{"compound": "Cs2MoF6", "space_group": "P-3m1, no. 164", "system": "neutral interstitial H (H_i), calculated in a cell of 27 atoms", "method": "hybrid DFT (HSE06)", "theoretical maximum gap around the Fermi energy [eV]": 3.589, "theoretical HOMO-LUMO gap [eV]": 0.117, "cell spin magnetic moment [Bohr magnetons]": 7, "largest atomic spin magnetic moment [Bohr magnetons]": 1.597}
{"compound": "Zn6S5Te (100) surface", "space_group": "C2, no. 5", "system": "d_slab = 5.8 Å", "method": "HISS", "theoretical bandgap energy [eV]": 3.29}
{"compound": "Ga7PSb6", "space_group": "P1, no. 1", "system": "neutral Sb vacancy (VSb) (site 1 of 6), calculated in a cell of 28 atoms", "method": "hybrid DFT (HSE06)", "theoretical maximum gap around the Fermi energy [eV]": 0.306, "theoretical HOMO-LUMO gap [eV]": 0.000}
{"compound": "Fe7Ni", "space_group": "I4/mmm, no. 139", "system": "neutral Ni on the Fe site (NiFe) (site 2 of 3), iron-rich, 32 atoms/cell", "method": "DFT-PBEsol", "energy of formation [eV]": -0.13}
{"compound": "CaY2HfP4", "space_group": "P2/m, no. 10", "method": "DFT (r2SCAN)", "D(E) averaged from about 0.4 eV below to about 0.4 eV above EF [states/eV per atom]": 0.127}
{"compound": "Mo2SeTe3", "space_group": "Pm, no. 6", "method": "SG4", "D(E) averaged from about 0.2 eV below to about 0.2 eV above EF [states/eV per atom]": 0.317}
{"compound": "Sr3In2As4 (110) surface", "space_group": "C2/m, no. 12", "system": "d_slab = 12.1 Å", "method": "hybrid DFT (HSE06)", "surface formation energy [J m⁻²]": 0.54}
{"compound": "face-centered cubic Ni (111) surface", "system": "d_slab = 18.0 Å", "method": "DFT (LDA)", "D(E) averaged from about 0.2 eV below to about 0.2 eV above EF [states/eV per atom]": 1.752, "spin polarization P close to the Fermi level [%]": -79.98, "largest atomic spin magnetic moment [Bohr magnetons]": 0.687}
{"compound": "HfNi2Cu (100) surface", "space_group": "I4/mmm, no. 139", "system": "d_slab = 7.5 Å", "method": "DFT (r2SCAN)", "D(E) averaged from about 0.2 eV below to about 0.2 eV above EF [states/eV per atom]": 0.835}
{"compound": "Ca2PdAu", "system": "(110) film, roughly 10 Å in thickness, outermost Ca sites occupied by Sc", "method": "HSE12", "workfunction [eV]": 3.41}
{"compound": "VTeSe4", "space_group": "C2/m, no. 12", "system": "sheet, 2 monolayers", "method": "HSEsol", "remark": "doubtful", "theoretical bandgap energy [eV]": 0.24}
{"compound": "NbO", "system": "(110) film, about 10 Å thick", "method": "DFT (LDA)", "D(E) averaged from about 0.2 eV below to about 0.2 eV above EF [states/eV per atom]": 0.608}
{"compound": "NbReS4", "space_group": "P-1", "system": "sheet, 2 layers", "method": "MVS", "remark": "doubtful: the gap is so narrow that the bands may be crossed or inverted", "theoretical lowest direct bandgap [eV]": 0.136, "observed": "NbReS4 (alloy, P-6m2): optical gap 1.03 eV (1 layer, FTIR absorption onset)"}
{"compound": "La6BiSb3Te2", "space_group": "P-1", "system": "Ba substituting for La (next to 1 Bi, 3 Sb and 2 Te), 1 in 18", "method": "r2SCAN+SOC", "D(E) averaged from about 0.4 eV below to about 0.4 eV above EF [states/eV per atom]": 0.361}
{"compound": "UIrAl (10-10) surface", "space_group": "P-62m, no. 189", "system": "d_slab = 17.7 Å", "method": "DFT (r2SCAN)", "D(E) averaged from about 0.2 eV below to about 0.2 eV above EF [states/eV per atom]": 0.836, "spin polarization P close to the Fermi level [%]": 27.12, "largest atomic spin magnetic moment [Bohr magnetons]": 2.501}
{"compound": "Ta2O5", "space_group": "Cmmm, no. 65", "system": "Ta-site In (InTa), 1/12 substitution", "method": "revTPSS", "theoretical maximum gap around the Fermi energy [eV]": 2.508, "theoretical HOMO-LUMO gap [eV]": 0.000, "observed": "undoped Ta2O5 (phase not stated): band gap 4.1 eV (approximate value)"}